rock-salt YN in Fm-3m, +1% uniaxial strain along [001] / DFT-HSE06 / calculated E$_{g}$ (direct) 1.533 eV / energy relative to the unstrained structure 1.293 meV atom⁻¹ / uniaxial stress σ (positive in tension) 2.797 GPa [experiment: unstrained YN (Fm-3m): smallest direct gap 1.45 eV (powder, optical absorption edge)]
Y$_{4}$HfZr$_{3}$O$_{14}$ in #166 / PBE0@PBE / calculated E$_{g}$ (direct) 5.444 eV
C$_{3}$H$_{6}$N$_{10}$O$_{3}$ in #1 / rVV10 / calculated E$_{g}$ (direct) 1.417 eV
C$_{14}$H$_{24}$Si$_{2}$ in #12 / GW (G₀W₀@r2SCAN) / calculated E$_{g}$ (direct) 7.535 eV
Mg$_{3}$Al$_{3}$Si$_{2}$TaO$_{14}$ in #150 / GW (G₀W₀@HSE06) / calculated E$_{g}$ (direct) 7.670 eV
Ba$_{2}$La$_{2}$O$_{5}$ in #123, with the lattice vectors of Ba$_{2}$Y$_{2}$O$_{5}$ / DSH / calculated E$_{g}$ (direct) 4.098 eV
ZnY2SnN4 in I-42m / DFT-r2SCAN / calculated E$_{g}$ (direct) 1.893 eV
Zn$_{4}$HgSeTe$_{4}$ in #1 / DFT-HSE06 / calculated E$_{g}$ (direct) 1.588 eV
CdGa$_{2}$S$_{2}$Se$_{2}$ in #1, with the lattice vectors of MnGa$_{2}$S$_{2}$Se$_{2}$ / DFT-HSE06 / calculated E$_{g}$ (direct) 2.813 eV / G$_{VRH}$ 22.81 GPa / VRH Young's modulus 58.26 GPa / Poisson's ratio (Voigt–Reuss–Hill average) 0.277 / longitudinal sound velocity v$_{l}$ (polycrystalline) 3.971 km s⁻¹ / v$_{t}$ (polycrystal) 2.205 km s⁻¹
BaCa5O6 in C2/m / DFT-HSE06 / calculated E$_{g}$ (direct) 4.855 eV
orthorhombic WSnO$_{4}$, sheared by +1.2% between the [010] and [001] axes / DFT-r2SCAN (remark: doubtful: the differences between the cells may be largely numerical noise or rounding) / calculated E$_{g}$ (direct) 1.379 eV [experiment: unstrained WSnO4 (β, P213): optical gap 2.91 eV (powder, microcubes)]
Hf$_{2}$Zr$_{2}$Se$_{7}$Te in #8 / HSE12s / calculated E$_{g}$ (direct) 0.380 eV
PbZn2O3 in Immm, at 5 GPa / DFT-PBEsol / calculated E$_{g}$ (direct) 1.831 eV
AlSiSb in #156, biaxial ε$_{∥}$ = -3%, (11$\bar{2}$0) plane / DFT-r2SCAN (remark: doubtful: the gap is so narrow that the bands may be crossed or inverted) / calculated E$_{g}$ (direct) 0.141 eV
Al$_{2}$Te$_{2}$S$_{3}$ in #12 / HSE06+D3 / calculated E$_{g}$ (direct) 1.462 eV
Pb2ZrO4 in I4/mmm, at 12 GPa / DFT-r2SCAN / calculated E$_{g}$ (direct) 2.213 eV
BTe$_{3}$O$_{3}$F$_{15}$ in #176 / PBEsol+D3(BJ) / calculated E$_{g}$ (direct) 4.368 eV
S in Pnnm, at 6 GPa / mTASK / calculated E$_{g}$ (direct) 2.863 eV
PbHfS3 in R-3 / DFT-HSE06 / calculated E$_{g}$ (direct) 2.506 eV
SnC$_{2}$N$_{2}$Se$_{2}$ in #2, under 1 GPa pressure / GW (G₀W₀@r2SCAN) / calculated E$_{g}$ (direct) 3.433 eV
Ag$_{2}$AlGaSTe$_{3}$ in #1 / DFT-HSE06 / calculated E$_{g}$ (direct) 1.749 eV / orientationally averaged effective hole mass (harmonic average) 0.301 m0
BiAsSe3 in R3m / HSE06+D3 / calculated E$_{g}$ (direct) 0.868 eV
MgGeO3 in P4mm / GW (G₀W₀@PBE) / calculated E$_{g}$ (direct) 4.738 eV [experiment: MgGeO3 (Pbca): optical gap 5.68 eV (polycrystal, 295 K, diffuse reflectance)]
Zr$_{2}$TiS$_{4}$Se$_{2}$ in #8 / HSE06+D3(BJ) / calculated E$_{g}$ (direct) 1.256 eV
β-tellurium dioxide, biaxial ε$_{∥}$ = -3%, (001) plane / HSE06+D3 / calculated E$_{g}$ (direct) 3.343 eV / energy relative to the unstrained structure 8.309 meV atom⁻¹ / direction-averaged in-plane stress σ$_{ip}$ (positive for tension) -2.737 GPa [experiment: unstrained TeO2 (Pbca): optical gap 3.7 eV (optical absorption)]
C$_{6}$H$_{10}$INPbS$_{2}$ in #2 / DD-PBE0 / calculated E$_{g}$ (direct) 4.711 eV
BaSnO2 in Pmmn / sX-LDA / calculated E$_{g}$ (direct) 1.788 eV / median energy of optical transitions 6.062 eV
GaAl$_{3}$P$_{2}$As$_{2}$ in #38, biaxial ε$_{∥}$ = -0.8%, (010) plane / DFT-HSE06 / calculated E$_{g}$ (direct) 2.035 eV / energy relative to the unstrained structure 1.518 meV atom⁻¹ / direction-averaged in-plane stress σ$_{ip}$ (positive for tension) -1.411 GPa
Mg2ZnSe2Te in I-4m2, +3.38% shear strain between [100] and [001] / evGW@r2SCAN / calculated E$_{g}$ (direct) 3.410 eV
C5H6N2O4 in P-1, at 6 GPa / HSE06+D3 / calculated E$_{g}$ (direct) 4.582 eV
alpha-cristobalite germania in #92, uniaxial [100] strain of -1% / DFT-HSE06 / calculated E$_{g}$ (direct) 5.561 eV / energy relative to the unstrained structure 0.363 meV atom⁻¹ / uniaxial stress σ (positive in tension) -0.448 GPa [experiment: unstrained GeO2 (rutile, P42/mnm): band gap 4.68 eV]
CsYbF$_{3}$ in #221 / DSH (remark: 4f levels left out) / calculated E$_{g}$ (direct) 12.69 eV / median energy of optical transitions 19.29 eV